First-principles data

hexagonal InAlO3 [P63/mmc, hexagonal] was studied in GGA-PBEsol, where its a-axis lattice constant equals 3.254 Å and its unit-cell edge length c equals 11.90 Å.
O substituting for N in wurtzite AlN [P63mc] (1 in 18) was studied in GGA-PBEsol, where its a-axis lattice constant equals 3.117 Å, its unit-cell edge length c equals 5.013 Å, its ⟨dNN⟩ (dopant site, 4-fold coordination) equals 1.946 Å and its atomic volume change ΔΩ/Ω0 equals 0.889 %.
Bi_{Ge} in tetragonal IrPdGe [P4/nmm, tetragonal] (1/8 substitution) was studied in r²SCAN, where its a-axis lattice constant equals 3.921 Å, its unit-cell edge length c equals 6.339 Å, its ⟨dNN⟩ (dopant site, 5-fold coordination) equals 2.675 Å and its atomic volume change ΔΩ/Ω0 equals 2.916 %.
Within r²SCAN, S_{N} (site 7 of 8) in rhombohedral YSc5In2N8 [R3m, rhombohedral] (1/24 substitution) is found to have an a-axis lattice constant of 3.277 Å, a unit-cell edge length c of 63.74 Å, a ⟨dNN⟩ (dopant site, 6-fold coordination) of 2.514 Å and an atomic volume change ΔΩ/Ω0 of 2.180 %.
monoclinic Na3PS2Se2 [P21, monoclinic] was studied in GGA-PBEsol, where its a-axis lattice constant equals 7.083 Å, its length of lattice vector b equals 7.060 Å, its unit-cell edge length c equals 7.142 Å, its density equals 2.996 g/cm^3, its nearest-neighbor distance averaged over all atoms equals 2.406 Å and its lattice angle β of the conventional cell equals 91.93 deg.
Within r²SCAN, trigonal HgZnSeTe [P3m1, trigonal] is found to have an a-axis lattice constant of 4.339 Å, a unit-cell edge length c of 7.116 Å, a density of 6.764 g/cm^3, a nearest-neighbor distance averaged over all atoms of 2.562 Å and a shortest interatomic distance of 2.451 Å.
Within GGA-PBE, trigonal MnTiAsSb [P3m1, trigonal] is found to have an a-axis lattice constant of 3.744 Å, a unit-cell edge length c of 6.211 Å, a density of 6.595 g/cm^3, a nearest-neighbor distance averaged over all atoms of 2.598 Å and a shortest interatomic distance of 2.538 Å.
Within GGA-PBEsol, monoclinic Zn3S2Se [Cm, monoclinic] is found to have an a-axis lattice constant of 6.671 Å, a length of lattice vector b of 3.852 Å and a unit-cell edge length c of 19.05 Å.
When RuP (Pnma) is measured, a = 5.524, c = 6.128 Å (orthorhombic Pnma, 300 K, powder XRD, on the paper's own axes) and the density is 8.194 g/cm³ (x-ray). Within GGA-PBEsol, MnP-type RuP is found to have an a-axis lattice constant of 5.493 Å, a length of lattice vector b of 3.112 Å, a unit-cell edge length c of 6.152 Å, a density of 8.339 g/cm^3, a nearest-neighbor distance averaged over all atoms of 2.345 Å and a shortest interatomic distance of 2.345 Å.
Within GGA-PBE, hexagonal MgZnSe2 [P63mc, hexagonal] is found to have an a-axis lattice constant of 4.148 Å, a unit-cell edge length c of 13.56 Å, a density of 4.070 g/cm^3, a nearest-neighbor distance averaged over all atoms of 2.512 Å and a shortest interatomic distance of 2.485 Å.
Within r²SCAN, a two-dimensional (2D) nanosheet of WO2 is found to have an a-axis lattice constant of 2.824 Å and a vertical distance between the top and bottom atoms of 2.463 Å.
Within GGA-PBEsol, Zn_{Ga} in orthorhombic Ga2AlAs3 [Imm2, orthorhombic] (1/10 substitution) is found to have an a-axis lattice constant of 4.012 Å, a length of lattice vector b of 12.05 Å, a unit-cell edge length c of 5.692 Å, a ⟨dNN⟩ (dopant site, 4-fold coordination) of 2.430 Å and an atomic volume change ΔΩ/Ω0 of -0.352 %.
Experimentally, BiI3 (R-3) has a = 7.5 Å and a density of 5.778 g/cm³ (hexagonal, 288 K). rhombohedral BiI3 was studied in PBE+D3(BJ), where its a-axis lattice constant equals 7.526 Å, its unit-cell edge length c equals 20.64 Å, its density equals 5.804 g/cm^3, its nearest-neighbor distance averaged over all atoms equals 3.089 Å and its average layer-to-layer distance equals 6.879 Å.
Within GGA-PBEsol, S_{As} in rhombohedral Cd2AsCl [R3m, rhombohedral] (12.5% S-doped, at a (0001) biaxial strain of +2.4% (ordered structure's axes)) is found to have an a-axis lattice constant of 4.509 Å, a unit-cell edge length c of 19.85 Å, a ⟨dNN⟩ (dopant site, 4-fold coordination) of 2.604 Å and an atomic volume change ΔΩ/Ω0 of -0.655 %.
A two-dimensional (2D) nanosheet of BiOBr was studied in r²SCAN, where its a-axis lattice constant equals 3.915 Å, its nearest-neighbor distance averaged over all atoms equals 2.614 Å, its vertical distance between the top and bottom atoms equals 5.699 Å and its average distance from Bi to its 4 nearest neighbors equals 2.323 Å.
Within GGA-PBE, Al_{Hg} in tetragonal CdHgTe2 [P-4m2, tetragonal] (x_Al = 12.5%) is found to have an a-axis lattice constant of 4.696 Å, a unit-cell edge length c of 6.613 Å, a ⟨dNN⟩ (dopant site, 4-fold coordination) of 2.692 Å and an atomic volume change ΔΩ/Ω0 of -0.357 %.